InSb-I / HSE06 / calculated bandgap: 0.4 eV; vs expt.: band gap = 0.16 eV
MgCdZnSe₃ (space group Imm2, orthorhombic) / HSE06 / calculated bandgap: 2.3 eV
Al₄AuCu (space group I422, tetragonal), cell parameters taken from Mg₄AuCu / HSE06 / calculated bandgap: 0.0 eV
Ba₂GaO₃Cl (space group P4/nmm, tetragonal) / HSE06 / calculated bandgap: 3.4 eV